compound	symmetry	method	theoretical band gap [eV]	lab value
Zr5HfN3	#12	r2SCAN	0.00	-
Sb2AsSe2	#12	G0W0 with spin-orbit coupling	0.36	-
InScS3	#70	HSE06	2.16	-
Ti2AlO5	#63	HSE06	1.56	-
CuYSrS3	#62	HSE06	2.28	-
Ba5P2O2	#46	r2SCAN	1.47	-
orthorhombic CaVO3	Pnma	PBEsol	0.00	-
Mo2SeS3	#156	HSE06	1.16	Mo2SeS3 (alloy, P63/mmc): optical gap = 1.79 eV (1 layer, photoluminescence)